Simulation summary

Formula  Symmetry  Theory  Remark  Result  experiment
cubic ZrOS  -  SevenNet-0+D3(BJ) (machine-learned potential)  -  mean atomic volume 15.6 Å3/atom  volume = 15.40 Å³/atom (diffraction)
PdAu  R-3m  rSCAN  doubtful  N(E) within ~0.2 eV of EF 0.544 states/eV per atom  -